{"compound": "C10H8Br2Fe", "space_group": "P21", "system": "under an applied pressure of 3 GPa", "method": "r2SCAN+D3(BJ)", "unit-cell edge length a [Å]": 5.835, "cell parameter along the b axis [Å]": 9.609, "c-axis lattice parameter [Å]": 7.435, "ρ_calc [g/cc]": 2.773, "nearest-neighbor distance averaged over all atoms [Å]": 1.228, "minimum first-shell coordination distance d_min of Br [Å]": 1.869, "expt.": "C10H8Br2Fe (P21): a = 6.229, b = 10.024, c = 7.835 Å (single crystal, 100 K, single-crystal X-ray diffraction, on the paper's own axes)"}
{"compound": "Fe-Ir-Zn compound FeIr2Zn", "space_group": "P4/mmm", "system": "(001) biaxial strain, ε = +3%", "method": "WC", "magnetic moment per atom [μB per atom]": 0.00}
{"compound": "Ba2SrIrSe6 (barium strontium iridium selenide)", "space_group": "Fm-3m", "method": "TM", "density of states within about 0.2 eV of the Fermi energy [states/eV per atom]": 1.402}
{"compound": "L10 FePt", "space_group": "P4/mmm", "method": "PBEsol+DMFT", "calculated electronic band gap [eV]": 0.00}
{"compound": "Cu2GeSe3", "space_group": "Cc", "system": "applied [100]–[010] shear of +3.6%", "method": "r²SCAN", "nearest-neighbor distance averaged over all atoms [Å]": 2.384, "minimum first-shell coordination distance d_min of Ge [Å]": 2.364, "distance from germanium to the furthest atom in its first coordination sphere [Å]": 2.509}
{"compound": "Pb6CdSnTe8 (lead cadmium tin telluride)", "space_group": "P2/m", "method": "SevenNet-0 (machine-learned potential)", "formation enthalpy [eV per atom]": -0.41}
{"compound": "ZnInGeAs3", "space_group": "Cm", "system": "(001) biaxial strain, ε = +1.5%", "method": "r²SCAN", "distance from indium to the furthest atom in its first coordination sphere [Å]": 2.665, "out-of-plane strain normal to (001) [%]": -1.183}
{"compound": "Cu2PbSeTe2", "space_group": "Cmc21", "method": "LDA", "density of states within about 0.4 eV of the Fermi energy [states/eV per atom]": 0.670}
{"compound": "Au8Ag3", "space_group": "C2/m", "system": "+3% biaxial strain in the (001) plane", "method": "vdW-DF-cx", "E(ε) − E(0) [meV atom⁻¹]": 9.318, "average in-plane stress (σxx + σyy)/2 (tensile > 0) [GPa]": 2.670}
{"compound": "LaLuO3 (lanthanum lutetium oxide)", "space_group": "P3m1", "system": "+1.5% strain along the [11-20] axis, no transverse cell relaxation", "method": "GGA-PBEsol", "static εr": 22.4, "expt.": "unstrained LaLuO3 (perovskite, Pnma): static permittivity 22 (single crystal)"}
{"compound": "Hf-Zr-Hg compound HfZr4Hg", "space_group": "P4/mmm", "system": "at the lattice parameters of HfZr4Zn", "method": "GGA-PBEsol", "density of states within about 0.2 eV of the Fermi energy [states/eV per atom]": 1.067, "GH [GPa]": 36.27, "VRH Young's modulus [GPa]": 99.02, "elastic stiffness coefficient c11 [GPa]": 174.8, "elastic stiffness coefficient c12 [GPa]": 71.01, "elastic stiffness coefficient c13 [GPa]": 115.2}
{"compound": "Sc2Ag2Cu2MgIn", "space_group": "P-4m2", "system": "at the lattice parameters of Sc2Ag2Cu2InGa", "method": "r²SCAN", "density of states within about 0.2 eV of the Fermi energy [states/eV per atom]": 0.492, "GH [GPa]": 42.38, "VRH Young's modulus [GPa]": 112.8, "elastic stiffness coefficient c11 [GPa]": 184.8, "elastic stiffness coefficient c12 [GPa]": 50.78, "elastic stiffness coefficient c13 [GPa]": 96.63}
{"compound": "CaRhCl6", "space_group": "R-3", "system": "+3.38% shear strain between [0001] and [11-20]", "method": "PBEsol+DMFT", "maximum dynamically screened moment of a d shell in the paramagnetic state [μ_B]": 0.518, "instantaneous d-shell moment (maximum over sites) [μ_B]": 1.367, "ratio of the quasiparticle effective mass to the band mass": 1.522}
{"compound": "CuBeSe2 (copper beryllium selenide)", "space_group": "I-42d", "method": "r²SCAN", "formation enthalpy [eV per atom]": -0.50}
{"compound": "Ca2MgSO6", "space_group": "Fm-3m", "method": "GGA-PBEsol", "remark": "without LO-TO splitting", "highest-frequency Γ mode without LO–TO splitting [cm⁻¹]": 849}
{"compound": "Li5PTe", "space_group": "P4/mmm", "method": "r²SCAN", "orientationally averaged effective hole mass (harmonic average) [m0]": 0.513}
{"compound": "SrLi6Zn4", "space_group": "P-6m2", "method": "r2SCAN+rVV10+SOC", "formation enthalpy [eV per atom]": -0.08}
{"compound": "RbMgBiCl6 (rubidium magnesium bismuth chloride)", "space_group": "P312", "system": "under an applied pressure of 4.5 GPa", "method": "SCAN", "photon energy at which the absorption coefficient reaches 10 μm⁻¹ [eV]": 4.366, "R(589 nm) [%]": 11.20, "index of refraction n for 589 nm light": 2.006, "k at 589 nm": 0.000, "index of refraction n for 193 nm light": 1.212, "k at 193 nm": 0.998}
{"compound": "Sb4S3", "space_group": "R-3m", "method": "LDA", "remark": "doubtful: it includes the strain energy of another functional's geometry", "formation enthalpy [eV per atom]": -0.30}
{"compound": "PbB2O3F2", "space_group": "P31m", "method": "SCAN+rVV10", "volume [Å3/atom]": 10.2}
{"compound": "Ru-Ir-Ga compound Ru3IrGa4", "space_group": "R-3m", "method": "SevenNet-l3i5 (machine-learned potential)", "wavenumber of the lowest-lying optical phonon at the Brillouin zone centre (negative if imaginary) [cm⁻¹]": 81.59}
{"compound": "alpha-tetrathiafulvalene (C6H4S4)", "space_group": "P21/c", "method": "optB88-vdW", "remark": "doubtful", "average electron effective mass [m0]": 1.42}
{"compound": "CH4N2Se", "space_group": "P21212", "system": "under an applied pressure of 3 GPa", "method": "HSE06+D3", "calculated minimum vertical band gap [eV]": 3.854, "orientationally averaged effective hole mass (harmonic average) [m0]": 0.900}
{"compound": "Fe5Ge (iron germanide)", "space_group": "P-3m1", "system": "(11-20) in-plane biaxial strain of +1%, no out-of-plane cell relaxation", "method": "GGA-PBEsol", "remark": "doubtful", "E(ε) − E(0) [meV atom⁻¹]": 3.194}